Crystal, Space group, Case, Functional, Remark, Result, lab value
TaNaSO2, P4/mmm, "(110) biaxial strain, ε = -1%", LDA, -, lattice constant a 3.892 Å; lattice constant c 4.864 Å; density 6.042 g/cm³; mean distance to the nearest neighbour 2.200 Å; shortest distance from Na to its first shell of neighbours 2.729 Å; longest distance from Na to its first shell of neighbours 2.775 Å, -
VAg3O4, I-42m, -, GGA-PBE, -, mean electron mass 0.69 electron masses, -
AuO2, Cmcm, +1.6% uniaxial strain along [100], PBE+D3(BJ), -, lattice constant a 3.091 Å; lattice constant b 10.58 Å; lattice constant c 5.086 Å; density 9.143 g/cm³; mean distance to the nearest neighbour 1.995 Å; shortest distance from O to its first shell of neighbours 1.993 Å, -
SnHfS4, -, ultrathin sheet, r²SCAN, -, electron affinity 6.23 eV, -
Sn2SrPbO6, Pmm2, -, GGA-PBE, -, bulk modulus 124 GPa, -
Au2MnBa, P4/mmm, "(110) biaxial strain, ε = +0.5%", SevenNet-0 (machine-learned potential), -, volume 24.6 Å³ per atom, -
TiIn3O6, R3, -, PET-OMat-S (machine-learned potential), -, elastic constant C44 50.70 GPa; Poisson's ratio (Hill average) 0.322; longitudinal speed of sound in a polycrystal 5.716 km/s; transverse speed of sound in a polycrystal 2.926 km/s; elastic Debye temperature 416.7 K, -
Sr2CaO3, P-3m1, +1.2% biaxial strain in the (0001) plane, rigid-ion Morse (force field), without LO-TO splitting, top optical phonon 496 cm⁻¹, -
TiSi2O6, C222, pressure: 2 GPa, PET-OMAD-S (machine-learned potential), -, volume 15.4 Å³ per atom, -
Zn3SeTe2, I-4m2, -, SevenNet-0 (machine-learned potential), -, volume 27.5 Å³ per atom, -
Ni3Pd3FeMn, Pmmm, pressure: 4.5 GPa, BLYP, -, density of states within about 0.2 eV of the Fermi level 0.677 states/eV per atom; spin polarisation near the Fermi level -40.15 %; largest spin moment on one atom 3.599 μB, -
PtIrSi2, Pmn21, -2% biaxial strain in the (001) plane, GGA-PBEsol, -, volume 14.2 Å³ per atom, -
Sc2LaAlO6, R3, -, PBEsol0, -, theoretical band gap 6.49 eV, -
Pt3CoSi4, Pm, -, GGA-PBEsol, -, volume 13.9 Å³ per atom, -
YCaPS, P4/mmm, "(100) biaxial strain, ε = -0.8%", MACE-MPA-0 (machine-learned potential), -, "energy relative to the unstrained cell 1.284 meV/atom; mean in-plane stress, positive in tension -1.129 GPa", -
CrNbO4, Cmmm, -, RPBE, -, net moment 0.50 μB per atom, -
W2SeO9, Cmmm, -, MACE-MPA-0 (machine-learned potential), without LO-TO splitting, top optical phonon 884 cm⁻¹, -
VCuSSe, Pmm2, "(001) biaxial strain, ε = -1%", GGA-PBEsol, -, longest distance from Se to its first shell of neighbours 2.410 Å; strain normal to the (001) plane 1.518 %, -
δ-TiN, -, "(110) biaxial strain, ε = +3%", GGA-PBE, -, volume 10.0 Å³ per atom, unstrained TiN (Fm-3m): volume = 9.49 Å³/atom (diffraction)
TaWSi4, Cmmm, -, GGA-PBEsol, -, longest distance from Si to its first shell of neighbours 2.659 Å, -
Mo2SSe3, P-6m2, "(0001) biaxial strain, ε = -1%", PBE+D3(BJ), -, mean electron mass 0.62 electron masses, -
InGaAlSb3, Imm2, -, SevenNet-0 (machine-learned potential), -, volume 32.3 Å³ per atom, -
CaBa2B2O6, C2/m, "(001) biaxial strain, ε = -1%", HSEsol, -, theoretical smallest direct gap 5.745 eV, -
SnSi2O6, C2, pressure: 4 GPa, LDA, -, hole mass (harmonic mean over directions) 2.734 m_e, -